DFT results

According to PBE+D3, Ag2RbSbS4 (P3221) has a formation energy of -0.4 eV/atom.
According to r2SCANh, Li2GeO3 (Cmc21) has an electronic permittivity of 2.78.
In the lab, MgFe2O4 (alloy, Fd-3m) shows a shear modulus of 80.1 GPa (ultrasonics at 300 MPa). At the r2SCAN0 level, MgFe2O4 (Imma) shows an isotropic shear modulus of 91.6 GPa, an isotropic Young's modulus of 238 GPa and an isotropic Poisson's ratio of 0.301.
According to RPBE, braunite Mn7SiO12 has a spin moment of Mn of 3.98 μB.
Experimentally, Al4BaSe7 (Pc) has a volume of 25.32 Å³/atom (93 K, diffraction). According to B3LYP, Al4BaSe7 (Pc) has a volume of 29 Å³/atom.
At the DFT-r2SCAN level, SnSr2Se5 (P21212) shows a cohesive energy of 3.81 eV per atom.
Experiment gives Nb3Br8 (R-3m) a volume of 25.64 Å³/atom (diffraction). At the optB88-vdW level, beta-Nb3Br8 shows a volume of 26 Å³/atom.
At the HSE06+D3 level, Rh2GdSi2 (I4/mmm) shows a spin moment of Gd of 7.14 μB.
In the lab, Zn3As2 (P42/nmc) shows a formation enthalpy of -136 kJ/mol. According to DFT-PBE, Zn3As2 (P42/nmc) has a formation energy of -0.1 eV/atom.
In the lab, TiO2 (P42/mnm) shows a refractive index of 2.9 (rutile, larger of the two principal indices) and a size of the birefringence of 0.287 (rutile, at 589 nm). At the revPBE+D3 level, rutile TiO2 (P42/mnm) (remark: of the electrons alone, at long wavelengths) shows a refractive index of 2.79 and a birefringence of 0.241.
In the lab, SnBa2CsS4Cl (P21/c) shows a volume of 30.44 Å³/atom (153 K, diffraction). According to PBE0, SnBa2CsS4Cl (P21/c) has a volume of 32 Å³/atom.
In experiments on PbS (Fm-3m), the bulk modulus is 58.6 GPa (galena, single crystal, 298 K, adiabatic). According to DFT-PBEsol, rock-salt PbS has a bulk modulus of 60 GPa.
According to PBE0, chalcopyrite ZnGeAs2 has an isotropic shear modulus of 44.0 GPa, an isotropic Young's modulus of 109 GPa, an isotropic Poisson's ratio of 0.240, an elastic constant C11 of 111 GPa, an elastic constant C12 of 48.5 GPa and an elastic constant C13 of 50.3 GPa.
In experiments on TiCl2 (P-3m1), a = 3.561, c = 5.875 Å. According to AM05, CdI2-type TiCl2 (remark: it relaxed far from the starting structure) has a lattice constant a of 3.220 Å and a lattice constant c of 9.576 Å.
At the rev-vdW-DF2 level, Ni3Sn-type Al3La (P63/mmc) shows a volume of 22 Å³/atom.
When Ca4LaO10B3 (Cm) is measured, a = 8.168, b = 16.081, c = 3.63 Å (X-ray diffraction, on the paper's own axes). At the HSE06+D3 level, Ca4LaO10B3 (Cm) shows a lattice constant a of 8.085 Å, a lattice constant b of 15.914 Å, a lattice constant c of 3.596 Å and a cell angle β of 101.39 degrees.